Calculated properties

| compound | space group | functional | volume [Å³/atom] | experimental value |
|---|---|---|---|---|
| ordered Hf0.75Zr0.25O2 | No. 1 | HSE06 hybrid DFT | 11 | - |
| CsCl-type zirconium cobalt | - | r2SCAN meta-GGA | 17 | volume = 16.29 Å³/atom (diffraction) |
| copper(II) metavanadate (CuV2O6) | No. 2 | HSE06 hybrid DFT | 13 | - |
| perovskite HoVO3 | - | r2SCAN+U | 11 | volume = 11.35 Å³/atom (diffraction) |